1. orthorhombic Li2MgI4 (space group Cmmm, orthorhombic): ωB97X calculated minimum direct band gap 8.938 eV
2. monoclinic CaNb2S6 (space group C2/m, monoclinic): DFT (PBEsol) calculated minimum direct band gap 0.942 eV
3. beta-dialuminium titanium pentaoxide, -2.4% biaxial strain in the (001) plane: HSE06 hybrid DFT calculated minimum direct band gap 5.091 eV
4. MgZnS2 (space group Pmc21): M05-2X calculated minimum direct band gap 6.062 eV
5. chalcopyrite copper indium ditelluride, -2.25% uniaxial strain along [001], other dimensions held: MS-PBEl calculated minimum direct band gap 0.249 eV [experiment: unstrained CuInTe2 (I-42d): band gap 0.95 eV]
6. tetragonal SrLa2S2F4 (space group I4/mmm, tetragonal): r2SCAN meta-GGA calculated minimum direct band gap 2.239 eV
7. MgY2SiO6 (space group R-3): TASK calculated minimum direct band gap 6.686 eV
8. rhombohedral Cu2NbVO6 (space group R3, rhombohedral), -4.5% uniaxial strain along [0001], other dimensions held: r2SCAN meta-GGA calculated minimum direct band gap 0.831 eV
9. rhombohedral Ti2Si5C7 (space group R3m, rhombohedral), -2.25% biaxial strain in the (0001) plane: GW (G₀W₀@PBE) calculated minimum direct band gap 1.811 eV
10. trigonal ordered MoSe0.25Te1.75 (space group P3m1, trigonal): HSE06 hybrid DFT calculated minimum direct band gap 0.880 eV
11. monoclinic Na5HF4 (space group C2/m, monoclinic): HSE06 hybrid DFT calculated minimum direct band gap 6.935 eV
12. Zr2HfSn2Se10 (space group P3m1): HSE06 hybrid DFT calculated minimum direct band gap 1.677 eV
13. RaSr2PdO5 (space group Immm), +1.6% uniaxial strain along [010]: HSE06 hybrid DFT (remark: doubtful) calculated minimum direct band gap 1.439 eV
14. orthorhombic In2GaAlN4 (space group Amm2, orthorhombic): B3PW91 calculated minimum direct band gap 2.191 eV, median optical transition energy 8.116 eV
15. Cd2Zn2Se3Te (space group C2), -1% biaxial strain in the (001) plane: HSE06 hybrid DFT calculated minimum direct band gap 1.756 eV, ΔE vs. the undeformed cell 1.490 meV/atom, average of the two in-plane principal stresses (tension taken as positive) -0.764 GPa
16. C4H6N2S2Ge (space group Pmmn): rVV10 calculated minimum direct band gap 3.110 eV
17. orthorhombic divanadium pentoxide (space group Pmmn, orthorhombic), +1.5% shear strain between [001] and [010]: DD-RSH-CAM calculated minimum direct band gap 4.612 eV [experiment: unstrained V2O5 (Pmmn): smallest direct gap 2.3 eV (powder, diffuse reflectance)]
18. monoclinic AuAgS4 (space group P2/c, monoclinic), +3% biaxial strain in the (001) plane: HSE06 hybrid DFT calculated minimum direct band gap 1.643 eV, ΔE vs. the undeformed cell 6.354 meV/atom, average of the two in-plane principal stresses (tension taken as positive) 1.585 GPa
19. zircon-type scandium orthovanadate, -3.6% uniaxial strain along [001]: HSE06 hybrid DFT calculated minimum direct band gap 4.401 eV, median optical transition energy 8.682 eV, ΔE vs. the undeformed cell 13.76 meV/atom, uniaxial stress (tension positive) -10.73 GPa [experiment: unstrained ScVO4 (I41/amd): optical gap 3.49 eV (77 K, lowest band of the luminescence excitation spectrum)]
20. C4H9NO2Te (space group P-1): GW (G₀W₀@PBEsol) calculated minimum direct band gap 5.123 eV
21. tetragonal Sr4As2O (space group I4mm, tetragonal): evGW0@r2SCAN calculated minimum direct band gap 2.331 eV
22. tetragonal AuAlSe2 (space group I-42d, tetragonal), on the lattice of AgAlSe2: HSEsol calculated minimum direct band gap 0.958 eV, reciprocal of the direction-averaged inverse hole effective mass 0.287 m₀
23. tetragonal Cs2TaOBr5 (space group I4mm, tetragonal), on the lattice of Cs2TaOCl5: HSE06 hybrid DFT calculated minimum direct band gap 3.040 eV, reciprocal of the direction-averaged inverse hole effective mass 1.044 m₀
24. monoclinic C6Br6 (space group P21/c, monoclinic): r2SCAN+D3(BJ)-ATM calculated minimum direct band gap 2.540 eV
25. RbK4AgAs2 (space group R-3m): DFT (PBEsol) calculated minimum direct band gap 0.983 eV
26. monoclinic SnGeSSe3 (space group P21/m, monoclinic), +4.5% biaxial strain in the (100) plane, other dimensions held: DFT-LDA calculated minimum direct band gap 0.328 eV
27. rhombohedral MgCdZn2S4 (space group R3m, rhombohedral), -0.75% biaxial strain in the (0001) plane: HSE06 hybrid DFT calculated minimum direct band gap 2.787 eV
28. trigonal IrSeF (space group P3m1, trigonal): DD-PBE0 calculated minimum direct band gap 2.569 eV
29. C4H2N10O7 (space group Pc): DD-PBE0 calculated minimum direct band gap 4.503 eV
30. tetragonal Ba2Sr2Se3Te (space group I4/mmm, tetragonal): B1WC calculated minimum direct band gap 2.698 eV
31. C16H12N8S2 (space group P-1): SOGGA calculated minimum direct band gap 1.964 eV
32. monoclinic Ge2H12B2N2 (space group P21/c, monoclinic): r2SCAN+rVV10 calculated minimum direct band gap 4.326 eV